First-principles data

crystal	symmetry	system	method	remark	result	observed
BeZnSe2	R3m	+1.5% biaxial strain in the (0001) plane	PET-OMAD-S (machine-learned potential)	-	lattice thermal conductivity at 300 K, averaged over x, y and z 21.08 W/mK; basal-plane (⊥ c) lattice thermal conductivity at T = 300 K 22.78 W/mK; lattice thermal conductivity κL along c at 300 K 17.66 W/mK; orientation-averaged phonon thermal conductivity at 300 K for isotopically pure material 23.03 W/mK	-
RhAl3	Pm-3m	-	LDA	-	theoretical Eg 0.00 eV	-
Al₂GaP₃	P3m1	-	LDA	-	E_f -0.54 eV per atom	-
KF	Fm-3m	-	LDA	without LO-TO splitting	highest Γ-point phonon frequency 214 cm⁻¹	highest zone-centre phonon = 185.8 cm⁻¹
B1 calcium sulfide	-	-	GW (G₀W₀@PBE)	-	theoretical direct gap Eg,dir 5.023 eV	smallest direct gap = 5.3 eV
A7 antimony	-	-	GGA-PBEsol	-	lattice parameter along the a axis 4.320 Å; c 11.07 Å; density ρ 6.780 g/cm^3; mean nearest-neighbor separation 2.926 Å; shortest bond length from Sb to its first coordination sphere 2.926 Å; longest Sb bond length in the first coordination shell 3.300 Å	a = 4.307, c = 11.273 Å (A7, 299 K), density = 6.69 g/cm³ (hexagonal, 293 K)
Cs2TeI6	Fm-3m	-	GGA-PBEsol	-	cell volume per atom 43.5 Å³ per atom	-
In₂ScAlN₄	I4̄m2	-	PET-OMat-S (machine-learned potential)	-	lowest q = 0 optical phonon frequency ν_opt (minus sign if imaginary) -206.3 cm⁻¹	-
Rh	Fm-3m	-	SCAN	-	N(E) within ~0.4 eV of EF 1.264 states/eV per atom	-
B3 zinc oxide	-	(001) plane strained biaxially by -1%	PBE0@PBE	-	theoretical Eg 3.17 eV	unstrained ZnO (zinc blende, F-43m): band gap = 3.27 eV
HfSiC2	P3m1	at 6 GPa	HSE06@PBE	-	theoretical Eg 1.91 eV	-
rock-salt tantalum carbide	-	(001) biaxial strain, ε∥ = +1.6%, ε⊥ = 0	GGA-PBEsol	-	lowest q = 0 optical phonon frequency ν_opt (minus sign if imaginary) 508.4 cm⁻¹; phonon resistivity ρph perpendicular to c at T = 300 K 20.05 μΩ-cm; e-ph resistivity at 300 K (I ∥ c) 15.99 μΩ-cm; EPC constant λ 0.878; mean free path of electrons at 300 K 3.938 nm	unstrained TaC (Fm-3m): electron–phonon coupling constant = 0.62; unstrained TaC (fcc, Fm-3m): resistivity = 30 μΩ cm (pyrolytic deposit)
GaCaC	P4/nmm	-	r2SCAN+D3(BJ)	-	E_f 0.24 eV per atom	-
cubic strontium fluoride	-	5 GPa	GGA-PBEsol	-	cell volume per atom 14.9 Å³ per atom	SrF2 (Fm-3m) at ambient pressure: volume = 16.26 Å³/atom (diffraction)
PtCuAl3	P3m1	-	r²SCAN	-	E_f -0.66 eV per atom	-
NbTa₂N₃	P6̄m2	-	PET-OMAD-S (machine-learned potential)	without LO-TO splitting	highest Γ-point phonon frequency 604 cm⁻¹	-
AlBN₂	P3m1	-1.5% strain applied along the [11̄00] axis	PBE+D4	doubtful	average electron effective mass 0.50 m_0	-
Al3P2As	P3m1	-	PET-OMat-S (machine-learned potential)	-	elastic tensor component C44 38.89 GPa; polycrystalline Poisson's ratio ν (Hill average) 0.258; Vickers hardness (empirical model) 6.664 GPa; longitudinal sound speed in the polycrystalline material 6.988 km/s; polycrystalline transverse sound velocity 3.988 km/s; elastic-constant Debye temperature TD 472.9 K	-
AlB2-type lutetium diboride	-	-	GGA-PBEsol	-	cell volume per atom 10.9 Å³ per atom	volume = 11.26 Å³/atom (diffraction)
PbCl2	Fm-3m	-	GGA-PBEsol	-	elastic tensor component C44 8.41 GPa; polycrystalline Poisson's ratio ν (Hill average) 0.366; longitudinal sound speed in the polycrystalline material 3.296 km/s; polycrystalline transverse sound velocity 1.517 km/s; elastic-constant Debye temperature TD 168.3 K	PbCl2 (orthorhombic, Pnma): Poisson's ratio = 0.342 (298 K, Hill average of single-crystal constants, Brillouin scattering elastic constants), longitudinal speed of sound = 2.698 km/s (298 K, isotropic Hill average from single-crystal constants, Brillouin scattering elastic constants), transverse speed of sound = 1.323 km/s (single crystal, 298 K, isotropic Hill average from single-crystal elastic constants, Brillouin scattering), Debye temperature = 148.7 K (single crystal, 298 K, from elastic constants, isotropic Hill average from single-crystal elastic constants, Brillouin scattering)
ordered ZnS₀.₅Te₀.₅	P3m1	(0001) plane strained biaxially by -1%	GGA-PBEsol	-	bulk elastic modulus 64 GPa	-
rock-salt hafnium nitride	-	6 GPa	GGA-PBEsol	-	bulk elastic modulus 319 GPa	HfN (Fm-3m) at ambient pressure: bulk modulus = 260 GPa
MoNbTa	I4mm	in the TaWMo lattice	r²SCAN	-	phonon resistivity ρph perpendicular to c at T = 300 K 8.219 μΩ-cm; e-ph resistivity at 300 K (I ∥ c) 12.53 μΩ-cm; EPC constant λ 0.501; mean free path of electrons at 300 K 7.849 nm	-
wurtzite zinc telluride	-	-	GGA-PBEsol	-	cell volume per atom 28.0 Å³ per atom	volume = 27.59 Å³/atom (diffraction)
NiCoSi₄	P4/mmm	-	r²SCAN	-	theoretical Eg 0.00 eV	-
sodium indate	R3̄m	-0.75% strain applied along the [0001] axis	PBE+D3(BJ)	doubtful	direction-averaged hole mass mh (harmonic mean) 1.491 m_0	-
aluminum	-	-	GGA-PBEsol	-	N(E) within ~0.2 eV of EF 0.383 states/eV per atom; mean carrier speed at the Fermi energy 14.96 10⁵ m/s; Voigt–Reuss–Hill shear modulus 34.89 GPa; VRH Young's modulus 91.76 GPa; elastic tensor component C11 121.9 GPa; elastic tensor component C12 63.07 GPa	shear modulus = 26.1 GPa (fcc, polycrystal), Young's modulus = 70 GPa (thin rod), C11 = 108.2 GPa (fcc), C12 = 60.9 GPa (fcc, single crystal)
tetragonal BaO2	I4/mmm	-	GGA-PBEsol	-	cell volume per atom 16.0 Å³ per atom	volume = 16.33 Å³/atom (diffraction)
AlYN₂	P3m1	(0001) plane strained biaxially by -1.5%	GGA-PBEsol	-	lattice strain perpendicular to the (0001) planes 1.595 %	-
CuPt-type In₀.₅Ga₀.₅P	-	-	PW91	-	cell volume per atom 24.1 Å³ per atom	-
Zn₂CaSb₂	P3̄m1	-	TPSS	-	N(E) within ~0.2 eV of EF 0.032 states/eV per atom	-
cubic rubidium telluride	-	-	GGA-PBE	-	cell volume per atom 53.0 Å³ per atom	-